Computed values

VTi2S2Se4 in P3m1, +1.5% [1-100] uniaxial strain by PBE+D3(BJ) -> net moment 0.11 μB per atom
InF3 in R-3c, at 10 GPa by r2SCAN -> volume 12.2 Å³ per atom [measured: InF3 (R-3c) at ambient pressure: volume = 15.19 Å³/atom (diffraction)]
CuGaCr2Se6 in R3, -0.5% uniaxial strain along [0001] by PBEsol -> calculated band gap 0.00 eV
Pd2BaPSb in P4mm by MACE-MPA-0 (machine-learned potential) -> volume 23.6 Å³ per atom
manganese aluminum boride MAB phase by LDA -> density of states within about 0.2 eV of the Fermi level 0.621 states/eV per atom, spin polarisation near the Fermi level 18.29 %, largest spin moment on one atom 0.297 μB [measured: ordered moment = 0.71 μB (for Mn, 1.6 K, neutron powder diffraction)]
HfSiO4 (hafnium orthosilicate) in C2 by r2SCAN (remark: doubtful: it includes the strain energy of another functional's geometry) -> energy of formation -3.24 eV per atom [measured: HfSiO4 (I41/amd): formation enthalpy = -2050 kJ/mol (powder, 298 K, drop solution calorimetry)]
ScInN2 (scandium indium nitride) in P4/mmm, -0.5% [100] uniaxial strain by PET-MAD-S 1.6 (machine-learned potential) (remark: without LO-TO splitting) -> top optical phonon 515 cm⁻¹
Ge2Si in I-4m2, +1% biaxial strain parallel to (110) by r2SCAN (remark: without LO-TO splitting) -> top optical phonon 402 cm⁻¹
WMoSe4 (tungsten molybdenum selenide) in P-3m1, at 6 GPa by GFN1-xTB (tight binding) -> calculated smallest direct gap 1.528 eV [measured: WMoSe4 (alloy, P63/mmc) at ambient pressure: smallest direct gap = 1.6 eV (80 K, reflectance)]
SrRuO3 (SRO) in Pm-3m, lattice parameters set to SrNbO3 values by PBE -> net moment 0.46 μB per atom [measured: unstrained SrRuO3 (orthorhombic distorted perovskite (GdFeO3 type), Pnma): saturation moment per atom = 0.28 μB (high-field magnetization)]
Pb7Bi4Se13 (lead bismuth selenide) in C2/m, -0.5% [100] uniaxial strain by PBEsol -> volume 28.5 Å³ per atom [measured: unstrained Pb7Bi4Se13 (C2/m): volume = 28.43 Å³/atom (100 K, diffraction)]
InAl2N3 (indium aluminum nitride) in P3m1, -1% [1-100] uniaxial strain by HSE06@PBE -> calculated smallest direct gap 1.592 eV
GaAl3O6 (gallium aluminum oxide) in R-3, R-3 atomic arrangement with 50% mixed pairs by SevenNet-0+D3(BJ) (machine-learned potential) -> energy relative to the R3 order 2.600 meV/atom
Co3GeSi2 in Cmmm, -1% biaxial strain parallel to (010) by vdW-DF -> net moment 0.24 μB per atom
Al2PAs in P-4m2 by MACE-MPA-0+D3(BJ) (machine-learned potential) -> volume 21.4 Å³ per atom
VCl3 (vanadium(III) chloride), 2D sheet by PBEsol -> lattice constant a 5.904 Å, mean distance to the nearest neighbour 2.354 Å, height between the outermost atoms 2.715 Å, shortest distance from Cl to its first shell of neighbours 2.354 Å, longest distance from Cl to its first shell of neighbours 2.354 Å